We ran PBEsol on SnSi7 (R3) (-1.5% biaxial strain in the (11-20) plane) and found that its cell volume per atom is 18.8 Å3/atom.
When WSe3 (P4/nmm) is calculated with PBE+D3(BJ), the cell volume per atom is 32.9 Å3/atom.
We ran CHGNet 0.3.0 (machine-learned potential) on HfTi3O8 (C222) (+3% biaxial strain in the (100) plane) and found that its cell volume per atom is 12.6 Å3/atom.
When In3AlN4 (Pc) (-1% biaxial strain in the (001) plane) is calculated with MACE-MPA-0 (machine-learned potential), the cell volume per atom is 14.4 Å3/atom.
When HfTi₇Si₇Ge (Pm, monoclinic) (at 4.5 GPa) is calculated with PBE, the cell volume per atom is 15.0 Å3/atom.
We ran PBE on TiW (Pm-3m, cubic) and found that its cell volume per atom is 16.1 Å3/atom.
In experiments on Ni2In (P63/mmc), the volume is 13.56 Å³/atom (diffraction). When B82 Ni₂In is calculated with LDA, the cell volume per atom is 13.1 Å3/atom.
We ran PBE on InGaAsSb (R3m) (+2.4% biaxial strain in the (0001) plane) and found that its cell volume per atom is 31.1 Å3/atom.
When BaPbZr₂O₆ (Pmm2, orthorhombic) (+3% isotropic strain within the (001) plane) is calculated with LAK, the cell volume per atom is 15.8 Å3/atom.
We ran rev-vdW-DF2 on HfSSe (P-3m1, trigonal) (at 2 GPa) and found that its cell volume per atom is 22.4 Å3/atom.
We ran PBE on Nb₂S₅ (C2, monoclinic) and found that its cell volume per atom is 26.9 Å3/atom.
When Ga₅AlP₆ (R3, rhombohedral) is calculated with PET-OMat-S (machine-learned potential), the cell volume per atom is 20.9 Å3/atom.
When Cd₂Al₃GaS₈ (C2, monoclinic) (+1.5% isotropic strain within the (010) plane) is calculated with PET-OMAD-S (machine-learned potential), the cell volume per atom is 22.3 Å3/atom.
In the lab, SnS (Fm-3m) shows a volume of 24.39 Å³/atom (diffraction). When rock salt tin monosulfide (Fm-3m, cubic) is calculated with vdW-DF-cx, the cell volume per atom is 24.5 Å3/atom.
We ran PET-OMat-S (machine-learned potential) on K₂MgPtF₆ (I4/mmm, tetragonal) (at 5 GPa) and found that its cell volume per atom is 14.7 Å3/atom.
When LaY₃N₄ (Cmmm, orthorhombic) (+1% isotropic strain within the (001) plane) is calculated with PET-OMAD-S (machine-learned potential), the cell volume per atom is 15.5 Å3/atom.
When MoSeO₄ (Cmmm, orthorhombic) is calculated with PET-OMat-S (machine-learned potential) (remark: not the ground state), the cell volume per atom is 12.0 Å3/atom.
When Ba2TiSiO6 (Fm-3m) is calculated with r2SCAN+D3(BJ), the cell volume per atom is 11.6 Å3/atom.
When Ba₂SrTi₃O₉ (Cm, monoclinic) (+0.5% isotropic strain within the (001) plane) is calculated with MACE-MPA-0+D3(BJ) (machine-learned potential), the cell volume per atom is 12.9 Å3/atom.
In experiments on unstrained TiO2 (P42/mnm), the volume is 10.38 Å³/atom (diffraction). We ran r²SCAN on rutile (titanium dioxide) (+1.2% isotropic strain within the (001) plane) and found that its cell volume per atom is 10.6 Å3/atom.
Measurements on TiCu (P4/mmm) find a volume of 14.08 Å³/atom (diffraction). We ran PBEsol on delta-TiCu (P4/mmm, tetragonal) and found that its cell volume per atom is 13.6 Å3/atom.
We ran r²SCAN on RuSi₂ (Fm-3m, cubic) and found that its cell volume per atom is 14.9 Å3/atom.
In the lab, unstrained CaTiO3 (I4/mcm) shows a volume of 11.76 Å³/atom (298 K, diffraction). We ran PBE on tetragonal CaTiO3 (I4/mcm) (+2.25% uniaxial strain along [100]) and found that its cell volume per atom is 11.6 Å3/atom.
We ran r2SCAN+rVV10 on Ru5Rh (P-3m1) (+2.4% biaxial strain in the (0001) plane) and found that its cell volume per atom is 13.9 Å3/atom.